{"formula": "rhombohedral antimony", "sg": "R-3m", "case": "+1.5% (10-10) biaxial strain", "xc": "DFT-HSE06", "theoretical bandgap [eV]": 0.00, "measured": "unstrained Sb (amorphous): band gap 0.1 eV"}
{"formula": "Fe2InB2", "sg": "Cmmm", "xc": "rVV10", "theoretical bandgap [eV]": 0.00}
{"formula": "Hf5Se", "sg": "C2/m", "xc": "DFT-PBEsol", "remark": "without LO-TO splitting", "highest-frequency Γ mode without LO–TO splitting [cm^-1]": 165}
{"formula": "Cd4Hg2SSe5", "sg": "P3m1", "xc": "DFT-PBEsol", "formation energy [eV atom⁻¹]": -0.45}
{"formula": "Au2InPdSb2", "sg": "R3m", "xc": "PET-OMat-S (machine-learned potential)", "remark": "without LO-TO splitting", "highest-frequency Γ mode without LO–TO splitting [cm^-1]": 156}
{"formula": "HfAuCu4", "sg": "F-43m", "xc": "DFT-r2SCAN", "density of electronic states g(E) within roughly 0.2 eV on either side of the Fermi level [states/eV per atom]": 0.492}
{"formula": "NbTi3Si2Ge2", "sg": "Pm", "xc": "DFT-r2SCAN", "theoretical bandgap [eV]": 0.00}
{"formula": "Na2LiRhH6", "sg": "P-3m1", "xc": "DFT-HSE06", "theoretical bandgap [eV]": 3.94}
{"formula": "CoRh3Fe2Ga2", "sg": "Fmmm", "xc": "DFT-r2SCAN", "density of electronic states g(E) within roughly 0.4 eV on either side of the Fermi level [states/eV per atom]": 0.443, "spin polarization near the Fermi level [%]": -12.99, "maximum phonon frequency at Γ (simulation cell) [cm^-1]": 287.5, "max. atomic spin moment ms [μB]": 3.337, "alloy formation enthalpy from the P4/mmm parent compounds Co2FeGa and Rh2FeGa [meV per atom]": 13.90}
{"formula": "RhPdAg4", "sg": "Pmmm", "xc": "DFT (LDA)", "formation energy [eV atom⁻¹]": 0.12}
{"formula": "RbLiBr2", "sg": "Immm", "xc": "r2SCAN+D3(BJ)-ATM", "total (electronic + ionic) dielectric constant": 6.4}
{"formula": "Mo2P3", "sg": "P-6m2", "xc": "vdW-DF", "formation energy [eV atom⁻¹]": -0.48}
{"formula": "Rb3AlGa2Bi3H3", "sg": "R3", "xc": "DFT-PBEsol", "Hill-averaged shear modulus GH [GPa]": 13.81, "aggregate Young's modulus Y (VRH) [GPa]": 34.61, "maximum phonon frequency at Γ (simulation cell) [cm^-1]": 1549, "alloy formation enthalpy from the P3m1 parent compounds RbGaBiH and RbAlBiH [meV per atom]": 2.048, "Poisson's ratio (Voigt–Reuss–Hill average)": 0.253, "vL (polycrystal) [km s⁻¹]": 2.792}
{"formula": "ZrTiS4", "sg": "P-3m1", "case": "-0.75% biaxial strain in the (0001) plane", "xc": "MGGAC", "theoretical Eg^dir [eV]": 0.924}
{"formula": "KZn2BO3Cl2", "sg": "R32", "case": "-0.75% biaxial strain in the (0001) plane", "xc": "DFT-HSE06", "unit-cell parameter a [Å]": 4.919, "unit-cell edge length c [Å]": 27.10, "ρ [g/cm³]": 2.627, "mean nearest-neighbour distance [Å]": 1.901, "minimum first-shell distance around K [Å]": 3.204, "d_max from K to its first coordination shell [Å]": 3.204, "measured": "unstrained KZn2BO3Cl2 (R32): a = 4.962, c = 26.386 Å (293 K, X-ray diffraction)"}
{"formula": "SrCaMo2O8", "sg": "I-4", "xc": "DFT-HSE06", "theoretical bandgap [eV]": 5.07}
{"formula": "Nb2W2CN3", "sg": "Pm", "xc": "DFT (LDA)", "remark": "doubtful: it includes the strain energy of another functional's geometry", "formation energy [eV atom⁻¹]": -0.97}
{"formula": "wurtzite magnesium telluride", "case": "under 3 GPa", "xc": "DFT-PBEsol", "softest optical mode frequency at q = 0 (negative if unstable) [cm^-1]": 27.71, "directionally averaged lattice thermal conductivity κL at 300 K [W/mK]": 3.144, "κL (⊥ c, 300 K) [W/mK]": 2.908, "c-axis lattice thermal conductivity at 300 K [W/mK]": 3.616, "average lattice thermal conductivity of the isotopically pure crystal at 300 K [W/mK]": 3.197}
{"formula": "SrLaZn2Si2", "sg": "C2/m", "xc": "SOGGA", "density of electronic states g(E) within roughly 0.4 eV on either side of the Fermi level [states/eV per atom]": 0.406}
{"formula": "Zr2TaMo3", "sg": "P2/m", "xc": "DFT-HSE06", "theoretical bandgap [eV]": 0.00}
{"formula": "Zr2PdSi2", "sg": "Immm", "xc": "BEEF-vdW", "theoretical bandgap [eV]": 0.00}
{"formula": "CrB-type yttrium monosilicide", "case": "-4.5% strain applied along the [010] axis", "xc": "DFT-PBEsol", "theoretical bandgap [eV]": 0.00, "measured": "unstrained YSi (Cmcm): band gap 0 eV (metallic, no gap)"}
{"formula": "NaLi3Be2Te2S2", "sg": "Cm", "xc": "optPBE-vdW", "remark": "doubtful: the cell and its end members may not have kept one structure", "alloy formation enthalpy from the Cm parent compounds NaLi3Be2S4 and NaLi3Be2Te4 [meV per atom]": 20.09}
{"formula": "ZnAt2", "sg": "P4_2/nmc", "xc": "HSE06+D3", "remark": "without LO-TO splitting", "highest-frequency Γ mode without LO–TO splitting [cm^-1]": 197}